Q: What does r2SCAN give for Cu4PbTi2(010) [Cmcm] (slab: large)?
A: The adsorption energy of H by r2SCAN is -0.29 eV, the adsorption energy of OH by r2SCAN is -0.23 eV and the adsorption energy of H less that of OH by r2SCAN is -0.06 eV.

Q: What does r2SCAN+U give for Fe8SiO3(PO4)(P2O7)3 [P1]?
A: The density is 3.87 g/cm³ and the energy above competing phases is 18 meV/atom.

Q: What does r2SCAN+rVV10 give for S3Se2Ta11 [C2/m]?
A: The computed band gap is 0.00 eV.

Q: What does r2SCAN give for C7Hf4Sc2Ta2 [C2/m]?
A: The formation energy is -0.87 eV/atom.

Q: What does r2SCAN give for NaPtGa2 [R-3m]?
A: The volume is 19.1 Å³/atom.

Q: What does r2SCAN give for AgO2Y [P63/mmc]?
A: The volume is 16.5 Å³/atom.

Q: What does r2SCAN+U give for nickel tantalate [P42/mnm]?
A: The volume is 11.3 Å³/atom.
In the lab, it shows a volume of 11.33 Å³/atom (diffraction).

Task: estimate the r2SCAN result for C5FTi6 [P-3m1].
Answer: formation energy -1.17 eV/atom

Q: What does r2SCAN give for BeCu4Y [P-6m2]?
A: The shear modulus is 44.8 GPa and the Young's modulus is 119 GPa.

Task: estimate the RPBE result for the (109) surface of Ni2Pt7 [I4/mmm].
Answer: adsorption energy of H by RPBE -0.40 eV, adsorption energy of S by RPBE -1.56 eV and adsorption energy of H less that of S by RPBE 1.16 eV

Q: What does r2SCAN+rVV10 give for Mg17Rb2Te18 [P-4m2]?
A: The shear modulus is 13 GPa and the Young's modulus is 35 GPa.

Q: What does r2SCAN give for CuIrNi40Te32(001) [Pm]?
A: The surface energy is 0.14 J/m2.

Task: estimate the LDA result for Bi3Pd [I4/mmm].
Answer: computed band gap 0.00 eV

Task: estimate the r2SCAN+rVV10 result for Ba40MoGeBi14O16 [I4/mmm].
Answer: largest atomic moment 4.57 μB, magnetisation 0.00 T and lead of parallel spins over the best other order -3 meV per magnetic atom

Q: What does r2SCAN give for La2Cm4O11 [P21/c]?
A: The largest atomic moment is 6.02 μB, the magnetisation is 1.11 T, the size of the spin polarisation at Fermi level is 100 % and the lead of parallel spins over the best other order is 18 meV per magnetic atom.

Task: estimate the r2SCAN result for BaSrGaTaO6 [F-43m].
Answer: shear modulus 99 GPa and Young's modulus 250 GPa

Task: estimate the r2SCAN+U, at the excited state's structure result for Li2SrBr4 [Imma].
Answer: depth of Eu²⁺'s 5d level below the conduction band 1.27 eV

Q: What does G0W0 with spin-orbit coupling give for BeHgTe4Zn2 [P-42m]?
A: The computed band gap is 1.68 eV.

Task: estimate the r2SCAN result for Ir4SrTb(0001) [R-3m] (alternate slab termination).
Answer: surface energy 1.33 J/m2

Q: What does r2SCAN give for B8BaIrLa3Ru7 [P-1]?
A: The formation energy is -0.55 eV/atom.

Q: What does r2SCAN give for B36TmV17(023) [Cmmm]?
A: The surface energy is 2.58 J/m2.

Task: estimate the r2SCAN result for KLiNb2O4 [P-3m1].
Answer: density 5.56 g/cm³, energy above competing phases 20 meV/atom and cohesive energy 5.79 eV/atom

Q: What does r2SCAN give for a neutral missing Ba atom (V_{Ba}) in type-I clathrate Ba4Pt3Si20?
A: The change of the net moment by a vacancy is 0.00 μB.

Q: What does PBEsol give for FeB [Pnma]?
A: The formation energy is -0.44 eV/atom.
When it is measured, the formation enthalpy is -71.1 kJ/mol (orthorhombic, 298.15 K).

Q: What does r2SCAN give for N18Ta35W(110) [P1]?
A: The surface energy is 3.03 J/m2.

Task: estimate the r2SCAN result for the (221) surface of Lu2MoO6 [C2/c].
Answer: surface energy 0.95 J/m2

Q: What does HSE06 give for Al2O7V2 [C2/c]?
A: The volume is 11.4 Å³/atom.

Task: estimate the r2SCAN result for Ag2F2Nb2O8W [Pc].
Answer: formation energy -2.24 eV/atom

Task: estimate the r2SCAN+rVV10 result for ordered WTe0.5Se1.5 [P-6m2].
Answer: bulk modulus 48 GPa

Q: What does r2SCAN give for Sr4CaMgAl4N8 [C2]?
A: The density is 4.15 g/cm³, the energy above competing phases is 47 meV/atom and the cohesive energy is 4.74 eV/atom.

Task: estimate the r2SCAN+U+rVV10 result for nickel orthotitanate [Fd-3m].
Answer: volume 10.3 Å³/atom

Task: estimate the r2SCAN result for the (100) surface of CaCdO2 [Fd-3m].
Answer: ionization potential 4.63 eV